CdZnGe2P4 in I-4, Co on Ge's site by the study of a defect (r2SCAN, against HSE06's band edges) => defect's formation energy in mid-gap, under the growth that favours it 1.91 eV, defect's formation energy in mid-gap on its cheapest site, under the growth that favours it 1.91 eV
GaFe3Ta2 in P63/mmc by r²SCAN => formation energy -0.21 eV per atom
Cd4MgTe5 in I-4m2 by HSE06 => calculated band gap 1.86 eV
Cd4TeS3 in R3m, (11-20) slab by band alignment in G0W0 (on r2SCAN's bands) => ionisation energy by G0W0 5.90 eV, electron affinity by G0W0 at the most stable face 4.96 eV
BiInS2 in P21/m, (100) surface by r²SCAN => work function 4.73 eV
α-V2O5 in Pmmn by r2SCAN+U => formation energy -2.29 eV per atom; vs experiment: formation enthalpy = -370.6 kcal/mol (298.15 K)
Sc2MoO6 in P42/mnm by r²SCAN => electronic permittivity by r2SCAN 5.66
AlIn8Sc7Se16 in C2/m, (001) slab by r²SCAN (remark: may be polar) => surface energy 0.40 J/m²
PdMn in P4/mmm by OFR2 => density 9.51 g/cm³, states at Fermi level 0.11 per eV per atom
Cu5Pt5Sr2 in Cmmm by r²SCAN => density 11.81 g/cm³, energy above competing phases 108 meV/atom, cohesive energy 4.72 eV/atom, states at Fermi level 0.47 per eV per atom
ST12 germanium by r²SCAN => formation energy 0.18 eV per atom
Cu16Gd15SbO48 in Cm, (100) slab by r²SCAN => surface energy 1.30 J/m²
HgS2O7 in P21/c by r²SCAN => density 4.44 g/cm³, energy above competing phases -26 meV/atom, cohesive energy 3.78 eV/atom
RuCoMn6 in Cmmm by r²SCAN => density 7.55 g/cm³, energy above competing phases 23 meV/atom, cohesive energy 3.94 eV/atom, states at Fermi level 0.35 per eV per atom
InGd3N in Pm-3m, face: (1 1 1) by a learned potential, on slabs that it relaxed and DFT didn't => mean surface energy of the equilibrium shape, from slabs that a learned potential relaxed and DFT didn't 1.452 J/m², share of the equilibrium shape on its main form of face, from slabs that a learned potential relaxed and DFT didn't 43 %, flatness of the equilibrium shape, from slabs that a learned potential relaxed and DFT didn't 1, elongation of the equilibrium shape, from slabs that a learned potential relaxed and DFT didn't 1, sphericity of the equilibrium shape, from slabs that a learned potential relaxed and DFT didn't 0.96, share of the equilibrium shape on {111}, from slabs that a learned potential relaxed and DFT didn't 8 %
copper germanium telluride in Imm2 by r2SCAN+rVV10 => magnetic moment 0.00 μB per atom
CdBaS2 in Pnma, (001) slab by band alignment (HSE06, as a correction to r2SCAN+rVV10) (remark: about 1.6 eV more on a face of like energy) => margin for making hydrogen at pH 7 by HSE06 0.21 eV
lithium zinc thiophosphate in I-4 by r2SCAN+rVV10 => density 2.63 g/cm³, energy above competing phases -2 meV/atom, cohesive energy 3.52 eV/atom
Bi2GeO5 in Cmc21, (310) surface by r²SCAN => surface energy 0.72 J/m²
SnCdCu2Se2S2 in C2 by HSE06 with spin-orbit coupling where it matters, averaged at 300 K, over all directions => mean hole mass in HSE06 0.87 mₑ
ZrAgRbS3 in P21/m by the study of doping limits (r2SCAN, against HSE06's band edges) => n-type doping limit below the conduction-band bottom 0.58 eV
SrNi2As2O8 in R-3 by r2SCAN+U => formation energy -1.81 eV per atom
dicobalt silicate in Pnma by r²SCAN => volume 10.4 Å³ per atom; vs experiment: volume = 10.56 Å³/atom (300 K, diffraction)
Pt5AgSe8 in F-43m, (111) slab by r²SCAN => surface energy 0.55 J/m²